[LDA] WMoS4 (R3m, #160), +2% biaxial strain in the (0001) plane: theoretical energy gap = 0.46 eV; vs lab value: Mo0.5W0.5S2 (R3m): band gap = 2.2 eV (nanostructure, 1 layer, 295 K, scanning tunnelling spectroscopy)
[HSEsol] PbMg2SSe2 (P-3m1, #164): theoretical direct band gap = 2.113 eV
[PBE+D3(BJ)] W3VSe6Te2 (Pmm2) (remark: doubtful): density of electronic states g(E) within roughly 0.4 eV on either side of the Fermi level = 0.310 states/eV per atom
[LAK] Cr3MnSi4 (R3, #146), -0.8% biaxial strain in the (0001) plane: density of electronic states g(E) within roughly 0.2 eV on either side of the Fermi level = 0.512 states/eV per atom, spin polarisation of the electronic states near the Fermi level = 25.12 %
[r²SCAN] Zn2InAlO5 (P6_3/mmc, #194): formation energy = -2.14 eV/atom
[PBEsol] InGa3N3As (P3m1, #156), +2.4% uniaxial strain along [0001], other dimensions held: average nearest-neighbor distance = 2.051 Å, minimum first-shell coordination distance d_min of As = 2.359 Å, d_max from As to its first coordination shell = 2.568 Å
[r2SCAN+rVV10] SiSn (I-4m2, #119) (remark: doubtful: it includes the strain energy of another functional's geometry): formation energy = 0.42 eV/atom
[PET-MAD-S 1.6 (machine-learned potential)] Al5NP2As2 (R3m): formation energy = -0.61 eV/atom
[r²SCAN] InScNAs (P3m1, #156): average volume per atom = 20.5 Å^3/atom
[PBEsol] Ni3GeSi2 (Pm), -1% uniaxial strain along [001]: theoretical energy gap = 0.00 eV
[GFN1-xTB (tight binding)] HfZr3S8 (P-4m2): average volume per atom = 21.0 Å^3/atom
[PBE] La2YLuO6 (P3m1, #156) (remark: doubtful): hole effective mass (harmonic mean over directions) = 3.972 m_0
[PW91] Mn2CoNi (Pmmm, #47): density of electronic states g(E) within roughly 0.4 eV on either side of the Fermi level = 1.283 states/eV per atom, maximum atom-resolved spin moment = 2.418 μ_B
[PBE] AlScO3 (P3m1, #156): ρ = 3.387 g cm⁻³, average nearest-neighbor distance = 1.881 Å, a-axis length = 3.142 Å, unit cell dimension c = 6.877 Å, mean Al-site bond distance (CN = 6) = 2.269 Å; vs lab value: AlScO3 (perovskite, Pnma): density = 4.28 g/cm³
[revPBE] MgZn2S2Se (P3m1, #156), -3% biaxial strain in the (0001) plane: strain energy = 15.78 meV atom⁻¹, average of the two in-plane principal stresses (tension taken as positive) = -3.778 GPa
[PBE] LaLuAl2O6 (I-42m): hole effective mass (harmonic mean over directions) = 1.062 m_0
[PBEsol] SrZn2CO (P3m1, #156): density of electronic states g(E) within roughly 0.2 eV on either side of the Fermi level = 0.125 states/eV per atom
[PBE] SiGeC14 (Imm2, #44), +3% biaxial strain in the (001) plane (remark: doubtful): strain energy = 27.76 meV atom⁻¹
[PBEsol] Sr2GaSbO6 (Fm-3m), +2% biaxial strain in the (110) plane, other dimensions held: average nearest-neighbor distance = 2.150 Å, minimum first-shell coordination distance d_min of O = 1.985 Å, d_max from O to its first coordination shell = 2.018 Å
[r²SCAN] indium gallium zinc oxide (R3m, #160), +1.5% biaxial strain in the (0001) plane, other dimensions held: hole effective mass (harmonic mean over directions) = 1.147 m_0
[PBE+D3(BJ)] SnNCl (P3m1, #156), -1% uniaxial strain along [1-100]: strain energy = 0.520 meV atom⁻¹, uniaxial stress σ (positive in tension) = -0.878 GPa
[MACE-MPA-0 (machine-learned potential)] Ba2SnTiO6 (P4mm, #99): ΔE (vs. Pmm2 phase) = -9.74 meV atom⁻¹
[PBEsol] AgCuGa2Se4 (I-4, #82), at 1.5 GPa: volumetric strain = -2.113 %
[r2SCAN+rVV10] GaAlSb2 (P-4m2, #115): θ_D^el = 281.5 K